r²SCAN+rVV10 gives Nb$_{2}$O$_{2}$N in P$\bar{3}$m1, No. 164 a V/N of 11.4 A^3/atom.

r²SCAN+rVV10 predicts that Cs2SiAs2 in Ibam has a V/N of 35.0 A^3/atom. Experimentally, Cs2SiAs2 (Ibam) has a volume of 35.06 Å³/atom (diffraction).

r²SCAN predicts that SrB$_{8}$O$_{7}$N$_{4}$ in C2, No. 5 has a modulus of rigidity of 45 GPa and a Young's modulus of 115 GPa.

r²SCAN+rVV10 gives AgLu$_{5}$Se$_{8}$ in P$\bar{1}$, No. 2 a ΔH$_{f}$ of -1.85 eV/atom.

r²SCAN+U gives Mn$_{9}$Na$_{2}$O$_{18}$ in Pbam, No. 55 (remark: the magnetic order is undecided) a maximum local magnetic moment of 3.33 μB and a magnetization of 1.07 T.

GGA-PBE predicts that Ho4B2O9 in P1 has a density of 7.18 g/cm3 and a formation energy with respect to competing phases of 34 meV/atom.

r²SCAN+rVV10 predicts that Na5AuSb2 in R-3m has a V/N of 26.8 A^3/atom.

r²SCAN predicts that AuAgMn$_{4}$ in P4/mmm, No. 123 has a maximum local magnetic moment of 4.00 μB, a magnetization of 0.00 T, a magnitude of the spin polarization at the Fermi level of 0.0 % and a min(E$_{non}$-FM) − E$_{FM}$ of -352 meV per magnetic atom.

r²SCAN predicts that AuCu3-type Sn$_{3}$Gd has a modulus of rigidity of 20 GPa and a Young's modulus of 54 GPa.

r²SCAN+U fit to orders, Monte Carlo predicts that NiMn(CO3)2 in R-3 (transition: Curie) has a T$_{C}$ from J$_{ij}$ fitted to energies of spin configurations of 31 K.

HSE predicts that Ba2P2Se6 in P21/c has a computed E$_{g}$ (direct) of 3.23 eV.

PBE force theorem, Monte Carlo predicts that ZnNi$_{11}$ in C2/m, No. 12 (transition: Curie) has a Curie temperature from the magnetic force theorem of 283 K.

DD-r²SCANH with spin-orbit coupling gives InOCl in Pmmn, No. 59 a DD-r²SCANH E$_{g}$(min. direct) − E$_{g}$(fundamental) of 0.28 eV.

HSE predicts that AgLiI$_{2}$ in P4/mmm, No. 123 has a computed E$_{g}$ (direct) of 3.20 eV.

the RPA on formation and cohesion (on PBE's orbitals) gives NiH in Fm$\bar{3}$m, No. 225 a formation energy E$_{f}$ at the RPA level of 0.06 eV/atom and a RPA cohesive energy of 3.09 eV/atom. As measured, NiH (Fm-3m) has a formation enthalpy of -4.4 kJ/mol.

r²SCAN predicts that WK$_{2}$O$_{4}$ in C2/m, No. 12 has a computed E$_{g}$ (direct) of 5.44 eV.

HSE predicts that SnGe8Si in I-4 has a computed E$_{g}$ (direct) of 0.86 eV.

r²SCAN predicts that V$_{2}$MgO$_{6}$ in C2/c, No. 15 has a modulus of rigidity of 33.7 GPa and a Young's modulus of 85 GPa.

r²SCAN+rVV10 gives CsSmMnSe3 in Cmcm (remark: 4f moments left out) a maximum local magnetic moment of 4.15 μB, a magnetization of 0.00 T and a min(E$_{non}$-FM) − E$_{FM}$ of -61 meV per magnetic atom.

r²SCAN+rVV10 predicts that Ag$_{4}$BaTeSe$_{2}$ in P4/mmm, No. 123 has a V/N of 24.4 A^3/atom.

r²SCANh gives Ba$_{2}$SeF$_{2}$ in P$\bar{3}$m1, No. 164 a computed E$_{gap}$ of 3.92 eV.

r²SCAN+U gives LiNiCr(BO3)2 in R3 a V/N of 8.6 A^3/atom.

r²SCAN gives KAg2As in I41/amd a ΔH$_{f}$ of -0.15 eV/atom.

r²SCAN+U predicts that NiK$_{2}$O$_{3}$ in Cmcm, No. 63 has a density of 3.16 g/cm3 and a formation energy with respect to competing phases of 53 meV/atom.

GGA-PBE gives CoNi$_{2}$F$_{6}$ in P312, No. 149 a net magnetization of 0.33 μB/atom.

GGA-PBE predicts that Nb3NiB3 in Cmcm has a ΔH$_{f}$ of -0.69 eV/atom.

HSE gives TlBF$_{4}$ in I4$_{1}$/amd, No. 141 a computed E$_{g}$ (direct) of 7.22 eV, a density of 4.96 g/cm3 and a formation energy with respect to competing phases of 8 meV/atom.

r²SCAN predicts that InZnFe$_{6}$N$_{2}$ in R$\bar{3}$m, No. 166 has a density of 7.76 g/cm3, a formation energy with respect to competing phases of 61 meV/atom, a cohesive energy of the solid of 4.16 eV/atom and a N(E$_{F}$) of 0.68 per eV per atom.

GGA-PBE predicts that cobaltite (CoAsS) has a density of 6.34 g/cm3, a formation energy with respect to competing phases of -83 meV/atom and a cohesive energy of the solid of 4.14 eV/atom. When it is measured, the density is 6.275 g/cm³ (cobaltite, X-ray).

GGA-PBE gives HoV2Ru4Ge2 in P4/mmm, #123 (remark: 4f moments left out) a net magnetization of 0.00 μB/atom.

r²SCAN predicts that MnFe2Au in Fm-3m has a maximum local magnetic moment of 3.67 μB, a magnetization of 0.00 T, a magnitude of the spin polarization at the Fermi level of 0.0 % and a min(E$_{non}$-FM) − E$_{FM}$ of -19.5 meV per magnetic atom.

HSE gives Th$_{4}$SrO$_{9}$ in I$\bar{4}$, No. 82 a computed E$_{gap}$ of 4.70 eV.